Our DFT code (LDA) run on Si-face 3C-SiC(111) with mixed Cl/F/H termination (1/3 ML each) under +2.5% strain (remark: counted from the hydrogen-terminated face) finished: surface stress change = 0.0181 N/m
band alignment in G0W0 (on r2SCAN's bands) run on PbSbF9 (C2/c, no. 15), (010) facet finished: quasiparticle ionisation energy (IE) from G_0W_0 = 13.29 eV, G0W0 electron affinity of the most stable surface = 9.40 eV
r2SCAN run on MgMnCu2As2 (P4mm, no. 99) finished: mean atomic volume = 16 Å3/atom
PET-MAD run on ScRuSi (P-62m), (11-21) surface finished: MLIP transition-state energy for N2 dissociation on MLIP-relaxed structures = -0.04 eV, ΔE_ads of undissociated N2 (relaxed and computed with an ML potential) = -1.01 eV, MLIP energy of adjacent coadsorbed N2 fragments (MLIP-relaxed structures) = -2.08 eV
r2SCAN run on Nb4VSn2Ge (I4/mcm, no. 140), He interstitial finished: binding energy for single-He insertion = -3.38 eV, ΔV on adding one He atom = 6.6 Å^3, Δμ_tot of the cell upon incorporation of a single He atom = 0.00 Bohr magnetons
PBE run on RbNi4Sn5 (P-6m2, no. 187) finished: E_form = -0.1 eV atom⁻¹
PBE run on rock-salt YS (Fm-3m) finished: mean atomic volume = 21 Å3/atom [lab value: volume 20.65 Å³/atom (diffraction)]
Our DFT code (LDA) run on (001) surface of Ge-containing Si at +0.2% strain and a relative I chemical potential of −0.45 eV finished: surface free energy γ_s = 0.628 J/m², Δμ at which the surface clears = -1.19 eV, mean value of the surface stress = -0.0844 N/m, distance from a phase boundary = 0.71 eV, energy change on segregation = -0.0333 eV
r2SCAN run on AlB (Cmcm, no. 63) finished: mean atomic volume = 10 Å3/atom
r2SCAN+rVV10 run on CsCl-type TiRu, (211) facet finished: work function φ = 3.8 eV
Our DFT code (r2SCAN) run on (110)-oriented GaP with an overlayer of lanthanum and interfacial hydrogen finished: electron SBH = 1.30 eV
r2SCAN run on YRhSi3 (I4mm, no. 107), (101) facet finished: surface formation energy = 1.4 J/m²
r2SCAN run on Hf2Ni2Sn (P42/mnm) finished: computed E_gap = 0.0 eV
PBE run on YRe2 (P63/mmc), (10-10) surface finished: work function φ = 3.2 eV
r2SCAN+rVV10 run on Na3TaBr2F6 (P-1, no. 2) finished: decomposition energy (negative if stable) = 30 meV per atom
HSE06 run on LiRaAl4O6N (P63mc) finished: computed E_g^dir = 6.43 eV
Our DFT code (LDA) run on Sc/AlN/GaN heterostructure with a 14-monolayer barrier and In in plane 4 of the channel under −2.4% strain (remark: planes in order from the GaN) finished: sheet carrier density = 41.2 10¹²/cm², average Φ_B = 1.59 eV, buckling of the flattest nitride plane = 0.57 Å, depth of the confined electron gas = 7.61 Å, subband spacing = 1.12 eV
VASP (PBEsol with hybrid band edges) run on Ge:Ga (N_Ga = 10^19.3 cm⁻³, T_growth = 900 °C) (remark: in holes, at the solubility limit) finished: log10 of the doping limit per cubic centimeter = 20.67
r2SCAN run on Sr2Pd2In (C2/c), (100) surface finished: work function φ = 2.7 eV
r2SCAN run on neodymium magnesium titanate (P2_1/c, no. 14), (112) facet (remark: 4f levels left out) finished: E_vac − E_VBM = 6.3 eV
PBEsol run on MgPtP (Pnma, no. 62) finished: mean atomic volume = 16 Å3/atom
the study of a defect in DD-RSH-CAM (on r2SCAN+rVV10's structures) run on Ca3NF3 (Pm-3m), interstitial H finished: DD-RSH-CAM donor ionization energy of interstitial hydrogen (level below E_C) = 1.84 eV, E_A − E_VBM of the defect (DD-RSH-CAM) = 3.03 eV, DD-RSH-CAM energy separation between the deepest defect level and the nearer of the VBM and CBM = 1.84 eV
r2SCAN+rVV10 run on Cs2SnO2 (P2_1/c, no. 14), (100) facet finished: surface formation energy = 0.3 J/m²
Our DFT code (PBE) run on Pt overlayer on Ir(111) at a temperature of 250 °C and a pressure of 100 Pa (remark: counted from water less hydrogen) finished: ΔE(O*) = 1.79 eV